crystal  space group  case  lab value  theory  result
AlB2-type hafnium diboride  -  -  volume 9.90 Å³/atom (diffraction)  AM05  volume 9.7 Å³/atom
tetragonal Cr$_3$Re$_4$  I4/mmm, tetragonal  +0.75% [100]/[001] shear strain  -  DFT (r2SCAN)  mean distance to the nearest neighbour 2.530 Å; shortest distance from Re to its first shell of neighbours 2.552 Å; longest distance from Re to its first shell of neighbours 3.188 Å
hexagonal La$_6$InPb$_2$  P$\bar{6}$2m, hexagonal  -  -  LDA (VWN)  density of states within about 0.2 eV of the Fermi level 1.541 states/eV per atom
TiNi2Au  P4/mmm  -  -  DFT (PBEsol)  formation energy -0.31 eV/atom
rhombohedral YbFe$_2$O$_4$  R$\bar{3}$m, rhombohedral  -  -  DFT (PBEsol)  largest spin moment on one atom 3.088 μB
tetragonal Na$_2$Sc$_2$As$_2$O  I4/mmm, tetragonal  under uniaxial strain of +1.2% in the [001] direction  -  DFT (PBEsol)  density of states within about 0.2 eV of the Fermi level 0.102 states/eV per atom; energy relative to the unstrained cell 0.539 meV/atom; uniaxial stress, positive in tension 0.847 GPa
tetragonal MoCo$_4$Al$_5$  P4/mmm, tetragonal  biaxially strained by -2.4% in the (001) plane  -  HSE03  density of states within about 0.2 eV of the Fermi level 0.359 states/eV per atom; mean in-plane stress, positive in tension -3.582 GPa
cubic TiIrCu$_4$  F$\bar{4}$3m, cubic  biaxially strained by +1.2% in the (001) plane  -  DFT (LDA)  volume 12.1 Å³/atom
Ti5Nb  Amm2  -  -  PET-OMat-S (machine-learned potential)  formation energy 0.05 eV/atom
trigonal TiMo$_2$S$_2$Se$_4$  P3m1, trigonal  -  -  r2SCAN+D3(BJ)  reflectance at 589 nm 38.08 %; refractive index at 589 nm 4.090; extinction coefficient at 589 nm 0.716; refractive index at 193 nm 1.303; extinction coefficient at 193 nm 2.155
Zr3Ir2Cu  P4/mmm  -  -  WC  theoretical band gap 0.00 eV
trigonal TaNb$_2$TiCo$_8$  P3m1, trigonal  -  -  AM05  density of states within about 0.4 eV of the Fermi level 1.520 states/eV per atom; spin polarisation near the Fermi level -11.55 %; largest spin moment on one atom 0.996 μB